First-principles data

PBEsol run on ordered ZnSe₀.₅S₀.₅ in P4̄m2, no. 115 finished: elastic constant C33 = 97.94 GPa, elastic constant C44 = 43.06 GPa, Poisson's ratio (Hill average) = 0.311, longitudinal speed of sound in a polycrystal = 4.851 km/s, transverse speed of sound in a polycrystal = 2.542 km/s, elastic Debye temperature = 308.3 K
PBE run on HfMg₂O₆Si in R3, no. 146, on the lattice of Mg2TiSiO6 finished: elastic constant C33 = 266.1 GPa, elastic constant C44 = 92.83 GPa, Poisson's ratio (Hill average) = 0.280, longitudinal speed of sound in a polycrystal = 7.348 km/s, transverse speed of sound in a polycrystal = 4.063 km/s, elastic Debye temperature = 630.8 K
PBEsol run on AgS₂Y in R3̄m, no. 166 finished: elastic constant C33 = 86.89 GPa, elastic constant C44 = 6.92 GPa, Poisson's ratio (Hill average) = 0.393
PBE run on Al₂GaO₆Sc in R3, no. 146 finished: elastic constant C33 = 325.4 GPa, elastic constant C44 = 87.06 GPa, Poisson's ratio (Hill average) = 0.288, longitudinal speed of sound in a polycrystal = 8.585 km/s, transverse speed of sound in a polycrystal = 4.682 km/s, elastic Debye temperature = 724.7 K
PBEsol run on hexagonal zinc telluride in P6₃mc, no. 186 finished: elastic constant C33 = 101.2 GPa, elastic constant C44 = 19.68 GPa, Poisson's ratio (Hill average) = 0.295, longitudinal speed of sound in a polycrystal = 3.784 km/s, transverse speed of sound in a polycrystal = 2.040 km/s, elastic Debye temperature = 223.8 K; vs expt.: ZnTe (F-43m): Poisson's ratio = 0.3 (isotropic average of measured elastic constants), longitudinal speed of sound = 3.8 km/s (298 K); ZnTe (zincblende, F-43m): Debye temperature = 223 K (from elastic constants, low-temperature limit)
RPBE+D3 run on AlP in P63mc, on the lattice of AlAs finished: elastic constant C33 = 127.6 GPa, elastic constant C44 = 37.67 GPa
PBE run on hexagonal diamond silicon in P6₃/mmc, no. 194 finished: elastic constant C33 = 206.1 GPa, elastic constant C44 = 48.97 GPa, Poisson's ratio (Hill average) = 0.218, Vickers hardness (empirical estimate) = 9.331 GPa, longitudinal speed of sound in a polycrystal = 8.663 km/s, transverse speed of sound in a polycrystal = 5.202 km/s; vs expt.: Si (Fd-3m): Poisson's ratio = 0.223 (isotropic aggregate from single-crystal elastic data), longitudinal speed of sound = 9 km/s (293 K), transverse speed of sound = 5.41 km/s; Si (diamond, Fd-3m): Knoop hardness = 1150 kgf/mm² (300 K)
PBE run on ordered AlP₀.₅As₀.₅ in P3m1, no. 156 finished: elastic constant C33 = 154.5 GPa, elastic constant C44 = 34.47 GPa, Poisson's ratio (Hill average) = 0.263, Vickers hardness (empirical estimate) = 6.336 GPa, longitudinal speed of sound in a polycrystal = 6.601 km/s, transverse speed of sound in a polycrystal = 3.743 km/s
PBEsol run on Hg₂Li₄NiSn in R3m, no. 160 finished: elastic constant C33 = 123.5 GPa, elastic constant C44 = 22.85 GPa, Poisson's ratio (Hill average) = 0.318, longitudinal speed of sound in a polycrystal = 3.597 km/s, transverse speed of sound in a polycrystal = 1.858 km/s, elastic Debye temperature = 246.6 K
PBEsol run on PdPtSe₂ in P3̄m1, no. 164 finished: elastic constant C33 = 201.8 GPa, elastic constant C44 = 5.27 GPa, Poisson's ratio (Hill average) = 0.465, longitudinal speed of sound in a polycrystal = 3.782 km/s, transverse speed of sound in a polycrystal = 0.965 km/s, elastic Debye temperature = 124.8 K
r²SCAN+D3(BJ) run on gamma-gallium(II) selenide in R3m, no. 160 finished: elastic constant C33 = 31.64 GPa, elastic constant C44 = 9.04 GPa
LDA run on ClO₃Rb in R3m, no. 160 finished: elastic constant C33 = 32.20 GPa, elastic constant C44 = 16.88 GPa, Poisson's ratio (Hill average) = 0.259, longitudinal speed of sound in a polycrystal = 3.712 km/s, transverse speed of sound in a polycrystal = 2.117 km/s, elastic Debye temperature = 279.5 K
PBEsol run on CdSeTe₅Zn₅ in P3m1, no. 156 finished: elastic constant C33 = 99.25 GPa, elastic constant C44 = 17.62 GPa
PBE run on AlB₂N₃ in I4̄m2, no. 119 finished: elastic constant C33 = 593.0 GPa, elastic constant C44 = 241.0 GPa
LDA run on AsGaInN in R3m, no. 160 finished: elastic constant C33 = 168.5 GPa, elastic constant C44 = 21.12 GPa
PBE run on cadmium metaarsenate (CdAs₂O₆) in P3̄1m, no. 162, on the lattice of MnAs2O6 finished: elastic constant C33 = 203.5 GPa, elastic constant C44 = 56.40 GPa, Poisson's ratio (Hill average) = 0.316, longitudinal speed of sound in a polycrystal = 6.730 km/s, transverse speed of sound in a polycrystal = 3.489 km/s, elastic Debye temperature = 524.8 K
PBEsol run on aluminum nitride (AlN) finished: elastic constant C33 = 355.6 GPa, elastic constant C44 = 111.7 GPa; vs expt.: C33 = 395 GPa (hexagonal, single crystal, 298 K), C44 = 118 GPa
PBE+D3(BJ) run on Sn3TiS4Se4 in P3m1 finished: elastic constant C33 = 34.31 GPa, elastic constant C44 = 10.97 GPa
r2SCAN run on Ba₂GaO₆Sb in P4/mmm, no. 123 finished: elastic constant C33 = 195.3 GPa, elastic constant C44 = 112.0 GPa, Poisson's ratio (Hill average) = 0.224, longitudinal speed of sound in a polycrystal = 6.306 km/s, transverse speed of sound in a polycrystal = 3.762 km/s, elastic Debye temperature = 523.5 K
PBEsol run on wurtzite beryllium telluride in P6₃mc, no. 186 finished: elastic constant C33 = 139.9 GPa, elastic constant C44 = 33.60 GPa
r2SCAN run on HgZnSSe in P3m1 finished: elastic constant C33 = 113.8 GPa, elastic constant C44 = 16.91 GPa, Poisson's ratio (Hill average) = 0.348, longitudinal speed of sound in a polycrystal = 3.704 km/s, transverse speed of sound in a polycrystal = 1.786 km/s, elastic Debye temperature = 206.1 K
WC run on ordered TlCl₀.₅Br₀.₅ in R3̄m, no. 166 finished: elastic constant C33 = 27.86 GPa, elastic constant C44 = 16.92 GPa, Poisson's ratio (Hill average) = 0.349, longitudinal speed of sound in a polycrystal = 2.327 km/s, transverse speed of sound in a polycrystal = 1.120 km/s, elastic Debye temperature = 116.2 K
PBEsol run on anatase (titania) finished: elastic constant C33 = 192.1 GPa, elastic constant C44 = 45.76 GPa, Poisson's ratio (Hill average) = 0.363, longitudinal speed of sound in a polycrystal = 8.277 km/s, transverse speed of sound in a polycrystal = 3.837 km/s, elastic Debye temperature = 572.6 K; vs expt.: TiO2 (P42/mnm): Poisson's ratio = 0.28 (296 K, purity 99.6%, sample density 4.01 g/cm3); TiO2 (phase not stated): transverse speed of sound = 5.13 km/s (298 K); TiO2 (rutile, P42/mnm): longitudinal speed of sound = 9.4 km/s (average value), Debye temperature = 760 K
PBEsol run on GaAlSb2 in P3m1 finished: elastic constant C33 = 112.0 GPa, elastic constant C44 = 23.45 GPa, Poisson's ratio (Hill average) = 0.265, Vickers hardness (empirical estimate) = 4.429 GPa, longitudinal speed of sound in a polycrystal = 4.325 km/s, transverse speed of sound in a polycrystal = 2.447 km/s; vs expt.: Al0.5Ga0.5Sb (alloy, F-43m): Knoop hardness = 335 kgf/mm², or 3.29 GPa (polycrystal)
PBE run on gallium(III) nitride (GaN) finished: elastic constant C33 = 354.4 GPa, elastic constant C44 = 89.07 GPa, Poisson's ratio (Hill average) = 0.251, Vickers hardness (empirical estimate) = 15.70 GPa, longitudinal speed of sound in a polycrystal = 7.278 km/s, transverse speed of sound in a polycrystal = 4.195 km/s; vs expt.: C33 = 398 GPa (single crystal, 300 K), C44 = 105 GPa (wurtzite), Poisson's ratio = 0.255 (isotropic average of measured elastic constants), Vickers hardness = 12 GPa (295 K), longitudinal speed of sound = 8 km/s (wurtzite), transverse speed of sound = 4.44 km/s (from the single-crystal elastic constants)
PBE run on Ba₂S₃ in I4₁md, no. 109 finished: elastic constant C33 = 72.90 GPa, elastic constant C44 = 7.14 GPa, Poisson's ratio (Hill average) = 0.331, longitudinal speed of sound in a polycrystal = 3.471 km/s, transverse speed of sound in a polycrystal = 1.746 km/s, elastic Debye temperature = 187.6 K
PBEsol run on AgCuNi₄Sn₂ in P4/mmm, no. 123 finished: elastic constant C33 = 170.3 GPa, elastic constant C44 = 95.97 GPa, Poisson's ratio (Hill average) = 0.391, longitudinal speed of sound in a polycrystal = 4.664 km/s, transverse speed of sound in a polycrystal = 1.973 km/s, elastic Debye temperature = 279.1 K
PBEsol run on MgS₂Sn in P4/mmm, no. 123, on the lattice of MgSnSe2 finished: elastic constant C33 = 82.51 GPa, elastic constant C44 = 26.62 GPa, Poisson's ratio (Hill average) = 0.185, longitudinal speed of sound in a polycrystal = 4.627 km/s, transverse speed of sound in a polycrystal = 2.875 km/s, elastic Debye temperature = 326.2 K
LDA run on Ga2AlP3 in P3m1 finished: elastic constant C33 = 178.6 GPa, elastic constant C44 = 44.93 GPa
PBEsol run on Pb₃S₂Se in P3̄m1, no. 164 finished: elastic constant C33 = 82.91 GPa, elastic constant C44 = 50.01 GPa, Poisson's ratio (Hill average) = 0.267, longitudinal speed of sound in a polycrystal = 3.553 km/s, transverse speed of sound in a polycrystal = 2.005 km/s, elastic Debye temperature = 222.5 K
PBEsol run on ordered Al₀.₇₅Ga₀.₂₅As in P3m1, no. 156 finished: elastic constant C33 = 148.9 GPa, elastic constant C44 = 31.59 GPa, Poisson's ratio (Hill average) = 0.269, Vickers hardness (empirical estimate) = 5.902 GPa, longitudinal speed of sound in a polycrystal = 5.491 km/s, transverse speed of sound in a polycrystal = 3.087 km/s
vdW-DF-C09 run on HgCl2 in R-3m finished: elastic constant C33 = 33.22 GPa, elastic constant C44 = 8.50 GPa, Poisson's ratio (Hill average) = 0.348